Ta3SiTe6 [Pnma] | r²SCAN+rVV10 | density: 8.52 g/cm³ | energy above competing phases: -1 meV/atom | cohesive energy: 4.93 eV/atom | states at Fermi level: 0.37 per eV per atom
Bi7Ta3O18 [P1] | derived from G0W0@HSE06 | widening of HSE06's gap by G0W0: 0.55 eV
dehydroxylated pyrophyllite (Al2Si4O11) [P-1] | r²SCAN+rVV10 | volume: 12.7 Å³ per atom [measured: volume 13.02 Å³/atom (diffraction)]
FeB-type titanium monosilicide, NM calculation | r²SCAN | volume: 14.7 Å³ per atom
Bi2Ge3Se6 [R3m] | vdW-DF-cx | calculated band gap: 0.00 eV
manganese(II) arsenate(1 0 -1) surface [P2_1/c] | r²SCAN+U | surface energy: 0.62 J/m²
Te2O3F2 [P-1] | r²SCAN+rVV10 | calculated band gap: 3.81 eV
Mn2FeSi [F-43m] | r²SCAN+DMFT at 600 K with a fixed double counting, paramagnetic | paramagnet's gap by DMFT: 0.0 eV | largest instantaneous local moment along one axis by DMFT: 2.73 μB | lasting local moment by DMFT: 2.27 μB
α-LiSiON(0 1 0) surface | r²SCAN | ionization potential: 5.89 eV
Na2BaSiS4 [I-42m] | diffusion Monte Carlo on cohesion (with LDA's fixed nodes) | cohesive energy by diffusion Monte Carlo: 4.14 eV per atom
Mg3ZnS4 [P-43m] | r²SCAN | shear modulus: 24 GPa | Young's modulus: 63 GPa
Li2SnGeS4(1 1 0) surface [I-42m] | r²SCAN | surface energy: 0.37 J/m²